Simulation summary

Calculations on B5Bi2As2Sb (space group R3m) (+2% biaxial strain in the (0001) plane) with r2SCAN+SOC yield a volume of 18 Å³/atom.

Calculations on calcium metaniobate (CaNb2O6) (space group C2/m, #12) (+0.5% biaxial strain in the (001) plane) with HSE06 yield a volume of 14 Å³/atom. Experiment gives unstrained CaNb2O6 (Pbcn) a volume of 12.41 Å³/atom (diffraction).

Calculations on Zr6InZn (space group Pm-3, #200) with HSE06 yield a volume of 22 Å³/atom.

With LDA, we obtain for half-Heusler TiPtGe a volume of 17 Å³/atom.